We ran r2SCAN meta-GGA on CaRuRhSi2 (space group I-4m2) and found that its volume is 16.7 Å³ per atom.

When CuNb4Te2Se6 (space group C2/m) is calculated with r²SCAN+rVV10, the mean Bader basin volume (Cu) is 11.5 Å³, the mean Bader basin volume (Nb) is 14.6 Å³, the mean Bader basin volume (Te) is 32.2 Å³ and the mean Bader basin volume (Se) is 25.2 Å³.

When Sb2Te3 (R-3m) is measured, the longitudinal speed of sound is 2900 m/s (bulk reference value), the transverse speed of sound is 1.75 km/s (polycrystal, 300 K, resonant ultrasound), the mean speed of sound is 1.85 km/s (powder, 20 K, Debye average from the Debye level in nuclear inelastic scattering) and the Debye temperature is 160 K. We ran r²SCAN+rVV10 on Sb<sub>2</sub>Te<sub>3</sub> (space group C2/m, #12) and found that its bulk over shear modulus is 1.44, its longitudinal sound speed is 2.81 km/s, its transverse sound speed is 1.69 km/s, its mean sound speed is 1.86 km/s, its Debye temperature is 173 K and its minimum lattice thermal conductivity is 0.33 W/(m K).

When LaV2Ir2 (space group I4/mmm) is calculated with r2SCAN meta-GGA, the electrons per atom (filled shells, Ir 5d) is 7.9 and the band centre from the Fermi level (filled shells, Ir 5d) is -3.63 eV.

When Rb<sub>3</sub>SbTe<sub>6</sub>Y<sub>2</sub> (space group C2/m, #12) is calculated with r²SCAN+SOC, the valence spin splitting is 0.00 meV, the valence spin splitting coefficient α is 0.00 eV Å, the conduction spin splitting is 0.00 meV and the conduction spin splitting coefficient α is 0.00 eV Å.

We ran r2SCAN meta-GGA on AgNiSr<sub>3</sub> (space group C2/m, #12) and found that its mean Bader charge (Sr) is 0.99 e, its mean Bader charge (Ni) is -1.31 e and its mean Bader charge (Ag) is -1.67 e.

When HfRh4Zn2Ga (space group P4/mmm) is calculated with r2SCAN meta-GGA, the interband ε2 (0.5 eV) is 26, the interband ε2 (0.75 eV) is 25, the interband ε2 (1 eV) is 23, the interband ε2 (1.25 eV) is 22, the interband ε2 (1.5 eV) is 24 and the interband ε2 (2 eV) is 18.

We ran r²SCAN+rVV10 on FrTe<sub>3</sub>YZn (space group Cmcm, #63) and found that its band centre from the valence band top (filled shells, Te 5p) is -1.90 eV.

We ran r2SCAN meta-GGA on Al<sub>2</sub>Ba<sub>3</sub>O<sub>8</sub>Sc (space group C2/m, #12) and found that its hole mass (at 6° from the normal to the bc plane) is 1.7 m_e, its hole mass (along b) is 2.9 m_e and its hole mass (at 6° from c) is 5.4 m_e.

We ran r2SCAN meta-GGA on Al<sub>5</sub>Co<sub>6</sub>Zn (space group Cmmm, #65) and found that its states at the Fermi level per eV per atom of its element (Co 3d) is 0.29, its states at the Fermi level per eV per atom of its element (Zn 3d) is 0.012 and its states at the Fermi level per eV per atom of its element (Al 3p) is 0.068.

We ran HSE06 hybrid DFT on Ag<sub>2</sub>F<sub>8</sub>KPt (space group P-1, #2) and found that its computed band gap is 1.32 eV.

We ran r2SCAN meta-GGA on AlCLaRu<sub>2</sub> (space group Cmcm, #63) and found that its unscreened plasma energy of free electrons is 3.56 eV, its least unscreened plasma energy over polarisations is 2.50 eV, its lowest plasmon is 15.09 eV, its plasmonic quality −ε1/ε2 at 633 nm is 0.04, its sunlight absorbed by an opaque piece is 43 % and its daylight through a 10 nm film is 26 %.